Hf1 Pt1 Si1 [Pnma, No. 62] / r2SCAN meta-GGA / average volume per atom: 16 Å³ per atom [measured: volume = 15.91 Å³/atom (diffraction)]
Ag1 H6 Ir1 K1 Rb1 [F-43m, No. 216] / B1WC / theoretical VBM–CBM gap: 3.9 eV
Al1 In1 N4 Sc2 [P3m1, No. 156], constrained to the Sc₂GaAlN₄ lattice / HSE06 hybrid DFT (remark: without LO-TO splitting) / highest phonon wavenumber at q = 0 (without LO–TO splitting): 823 1/cm
Au1 Cu3 Sb4 Sn4 [P-43m, No. 215] / AM05 / ΔE_f: 0.0 eV per atom
Ba1 Mn2 P2 [P-3m1, No. 164] / r2SCAN meta-GGA (remark: doubtful: it relaxed to a cell whose proportions differ from the given one's by over 8%) / theoretical VBM–CBM gap: 0.0 eV
Ga1 In1 S3 [P2₁/m, No. 11] / rVV10 / lowest q = 0 optical phonon frequency ν_opt (minus sign if imaginary): 37.12 1/cm
Ag2 Ba1 Se3 Sr1 [Cm, No. 8] / r2SCAN+D3(BJ)-ATM (remark: doubtful: it includes the strain energy of another functional's geometry) / energy relative to the composition-weighted average of Ba₂Ag₂Se₃ and Sr₂Ag₂Se₃ in their C2/m forms: 9.058 meV per atom
Cl4 K1 Na1 Tl2 [P2/m, No. 10] / r2SCAN meta-GGA / static relative permittivity: 13
Ag6 Nb1 S8 Ta1 [P-4m2, No. 115] / DD-r2SCANH / theoretical VBM–CBM gap: 3.3 eV
NiZnGe [P4/nmm] / r2SCAN meta-GGA / ρ: 7.749 g/cc / mean nearest-neighbour distance: 2.456 Å / a-axis lattice constant: 3.871 Å / lattice constant c: 5.627 Å / average of the 10 shortest interatomic distances from the Zn site: 2.678 Å
F6 Ta1 Tl1 [R-3m, No. 166] / DFT-LDA / ΔE_f: -3.1 eV per atom
Al1 In1 S6 Zn3 [R3m, No. 160], constrained to the Zn₃GaAlS₆ lattice / r2SCAN+D3(BJ) (remark: without LO-TO splitting) / highest phonon wavenumber at q = 0 (without LO–TO splitting): 449 1/cm
SnSe2 [P63/mmc] / HLE17 / density of electronic states g(E) within roughly 0.2 eV on either side of the Fermi level: 0.434 states/eV per atom
S2 Se2 Te1 Ti1 [P-1, No. 2], +3.6% biaxial (100) strain at constant perpendicular cell length / r2SCAN+D3(BJ) / total energy per atom referenced to zero strain: 16.28 meV per atom / average in-plane stress (σ_xx + σ_yy)/2 (tensile > 0): 2.816 GPa
β-GaSe, +1.5% axial strain along [1-100] at fixed cross-section / r2SCAN+D3(BJ) / mean nearest-neighbour distance: 2.447 Å / min. Se–1NN distance: 2.461 Å / longest center-to-vertex distance in the Se coordination polyhedron: 2.471 Å
Cu4 La1 Y1 [F-43m, No. 216] / PBEsol+SOC / density of electronic states g(E) within roughly 0.2 eV on either side of the Fermi level: 1.040 states/eV per atom
BaRh3B2 [P6/mmm] / PET-MAD-S 1.6 (machine-learned potential) / lowest q = 0 optical phonon frequency ν_opt (minus sign if imaginary): 79.61 1/cm
Ca1 Rh4 Sn4 Sr1 [Cmmm, No. 65] / HSE06 hybrid DFT (remark: without LO-TO splitting) / highest phonon wavenumber at q = 0 (without LO–TO splitting): 233 1/cm
F1 H3 Sr2 [Pn-3m, No. 224] / r2SCAN meta-GGA / K_0: 46 GPa
In1 Ir2 Zr1 [Pmmm, No. 47] / r2SCAN meta-GGA / density of electronic states g(E) within roughly 0.2 eV on either side of the Fermi level: 0.255 states/eV per atom / ⟨v_F⟩: 7.485 10⁵ m/s / direction-averaged ω_p: 5.081 eV / directionally averaged resistivity–mean free path product: 16.20 10⁻¹⁶ Ω m²
Co5 Zr1 [F-43m, No. 216] / r2SCAN meta-GGA / average volume per atom: 13 Å³ per atom
Hg4MgZnSeTe5 [Cm] / r2SCAN meta-GGA / maximum zone-centre vibrational frequency of the computational cell: 253.5 1/cm / energy relative to the composition-weighted average of Hg₄Zn₂SeTe₅ and Hg₄Mg₂SeTe₅ in their Cm forms: -10.39 meV per atom
Ir2NiAgAl4 [Cmmm] / HSE06 hybrid DFT / theoretical VBM–CBM gap: 0.0 eV
Rh2 Sc3 [P-3m1, No. 164] / DFT (PBEsol) / lowest q = 0 optical phonon frequency ν_opt (minus sign if imaginary): 130.9 1/cm